First-principles data

Sc<sub>2</sub>InN<sub>3</sub>(110) slab (I4/mmm), 4.5 Å film by PBE => ionization energy 3.8 eV
rutile vanadium dioxide (P4<sub>2</sub>/mnm) by HSEsol => largest spin moment on one atom 0.828 μB
In<sub>2</sub>GaPAs<sub>2</sub> (P3m1), lead dopant on an indium site (next to 3 As and 1 P), 1 in 8 by LDA (remark: doubtful: it includes the strain energy of another functional's geometry) => substitution energy 1.2 eV
LuScTaNbO<sub>8</sub> (P2) by PBE => density 6.976 g/cm³, mean distance to the nearest neighbour 1.969 Å, lattice constant a 4.934 Å, lattice constant b 5.775 Å, lattice constant c 5.198 Å, β of the conventional cell 92.13 °
gallium nitride (GaN) (R-3m) by PBEsol => volume 12 Å³/atom; vs observed: GaN (P63mc): volume = 11.52 Å³/atom (diffraction)
NiSnSb<sub>2</sub> (R3m) by LDA => volume 27 Å³/atom
wurtzite aluminum phosphide(10-10) slab, 13.5 Å film by PBE => ionization energy 5.7 eV
zinc-blende GaP (F-43m) by PET-MAD-S 1.6 (machine-learned potential) => volume 20 Å³/atom; vs observed: volume = 20.24 Å³/atom (diffraction)
Ge<sub>2</sub>Bi<sub>3</sub>SbTe<sub>8</sub> (Pm) by rev-vdW-DF2 => lattice constant a 7.534 Å, lattice constant b 4.339 Å, lattice constant c 13.98 Å, density 7.069 g/cm³, mean distance to the nearest neighbour 3.017 Å, β of the conventional cell 100.3 °
Zr<sub>2</sub>SiGe(100) slab (Pmn2<sub>1</sub>), 7.6 Å film by PBEsol => mean distance to the nearest neighbour 2.578 Å, distance between the film's outermost nuclei 5.941 Å, shortest distance between two atoms 2.458 Å
PbSn<sub>4</sub>Se<sub>5</sub>(110) slab (I4/mmm), 6.0 Å film by PBE (remark: doubtful: it includes the strain energy of another functional's geometry) => surface energy 0.1 J/m2
LiAgTa<sub>2</sub>O<sub>6</sub> (R32) by PBE => transverse speed of sound in a polycrystal 3.097 km/s, elastic Debye temperature 452.6 K
tantalum arsenide (TaAs) (I4<sub>1</sub>md), tin dopant on an arsenic site, 1 in 18 by optB88-vdW => calculated gap between filled and empty levels 0.000 eV
Ge2CO2 (I-4m2), sheet, 1 layer by PBE0@PBE => electron affinity 4.9 eV
Ti<sub>3</sub>GeO<sub>8</sub> (P2) by PBE (remark: doubtful: it includes the strain energy of another functional's geometry) => energy of mixing from GeO2 and TiO2 in the Pbcn structure 5.741 meV/atom
Zr<sub>3</sub>Si<sub>3</sub>N<sub>8</sub> (R3), oxygen dopant on a nitrogen site (next to 3 Si), 1 in 16 by PBE (remark: doubtful: it includes the strain energy of another functional's geometry) => substitution energy -0.6 eV
copper indium diselenide (CuInSe<sub>2</sub>) (R3m), iodine dopant on a selenium site (next to 1 Cu and 3 In), 12.5% I by PBE => density of states within about 0.4 eV of the Fermi level 0.274 states/eV per atom
BaCuTeF (P4/nmm), (100) surface, 8.6 Å film by MS2 (remark: doubtful: it includes the strain energy of another functional's geometry) => surface energy 0.4 J/m2
Pd<sub>2</sub>Al<sub>3</sub> (C2/m), gold dopant on a palladium site, under -1.5% of biaxial strain in the (11-20) plane, 1 in 12 by revPBE => density of states within about 0.4 eV of the Fermi level 0.239 states/eV per atom
Cd<sub>2</sub>SeTe(11-20) slab (P3m1), 6.8 Å film by PBE => calculated band gap 1.7 eV
calcium molybdate (CaMoO<sub>4</sub>) (I4<sub>1</sub>/a), tantalum dopant on a molybdenum site, 25% Ta by LDA => lattice constant a 5.150 Å, lattice constant c 10.96 Å, mean distance from the doped site to its 4 nearest neighbours 1.860 Å, change in volume per atom -0.333 %
Ga<sub>8</sub>Se<sub>5</sub>S<sub>3</sub> (Cm), neutral selenium-site vacancy (site 1 of 5), 32-atom cell, from the pure elements by PBE+D3(BJ) => defect formation energy 2.9 eV
Sn<sub>2</sub>Si<sub>3</sub>Ge<sub>5</sub> (Cm), indium dopant on a tin site (site 2 of 2), 1 in 6 by r²SCAN => density of states within about 0.4 eV of the Fermi level 0.091 states/eV per atom
Ti8Si7Ge (P2/m), neutral Si vacancy (site 1 of 5), 32-atom cell, from the pure elements by r²SCAN => defect formation energy 2.0 eV
Bi<sub>3</sub>SbSe<sub>3</sub>Te<sub>3</sub>(010) slab (Cm), 4.2 Å film by PET-OMAD-S (machine-learned potential) => surface energy 0.3 J/m2
gallium selenide (GaSe) (P-6m2), 2D sheet, 1 layer by PET-OMat-S+D3(BJ) (machine-learned potential) => energy of formation -0.5 eV/atom
ScZnInO<sub>4</sub>(11-20) slab (R3m), 5.2 Å film by LDA => ionization energy 5.8 eV
PtAl(110) slab (P4/mmm), 9.0 Å film by LDA (remark: doubtful: it includes the strain energy of another functional's geometry) => surface energy 1.3 J/m2
MgZnSiO4 (I212121), Cd substituting for Zn, 1 in 4 by PBEsol => lattice constant a 6.532 Å, lattice constant b 6.945 Å, lattice constant c 7.184 Å, mean distance from the doped site to its 4 nearest neighbours 2.166 Å, change in volume per atom 2.687 %
Zn<sub>5</sub>S<sub>3</sub>Se<sub>2</sub>(11-20) slab (R3m), 5.9 Å film by PBE => ionization energy 6.0 eV
wurtzite ZnO (P63mc), F substituting for O, 1 in 18 by PBE => calculated widest gap near the Fermi level 0.666 eV, calculated gap between filled and empty levels 0.000 eV; vs observed: undoped ZnO (P63mc): band gap = 3.3 eV (298 K)
CaAu2Cd (Fm-3m), Li substituting for Au, 1 in 16 by r²SCAN => substitution energy 0.4 eV